First-principles data

Crystal; Symmetry; System; Functional; V/N [Å3/atom]; observed
Hf₅CuSn₃; P6₃/mcm; -2.4% uniaxial strain along [0001]; PET-MAD-S 1.6 (machine-learned potential); 20; -
Fe₃Co; Cmmm; +1.6% uniaxial strain along [100]; PBEsol; 11; -
W₃Ge₂Si₄; Fmm2; -; SevenNet-l3i5 (machine-learned potential); 14; -
Ge3Si5; Pmm2; +3% biaxial strain in the (001) plane; AM05; 22; -
α-tungsten carbide; -; -; PBEsol; 10; volume 10.38 Å³/atom (300 K, diffraction)
ErNi4As12; Im-3; -; PBE; 18; -
TaMo₃; Cmmm; -; LAK; 17; -
Ru2Si5; P4/mmm; -; MACE-MPA-0 (machine-learned potential); 15; -
GST124 (GeSb₂Te₄); R-3m; -1.2% biaxial strain in the (0001) plane; PET-OMat-S (machine-learned potential); 30; -
Na2LiF3; P-3m1; -1% biaxial strain in the (0001) plane; PBEsol+D3(BJ); 10; -
Ti₄CN₃; C2/m; +1.5% biaxial strain in the (001) plane; MACE-MPA-0 (machine-learned potential); 10; -
CaCu5-type YCo₅; -; -0.75% uniaxial strain along [0001]; PBEsol; 13; unstrained YCo5 (P6/mmm): volume 14.02 Å³/atom (diffraction)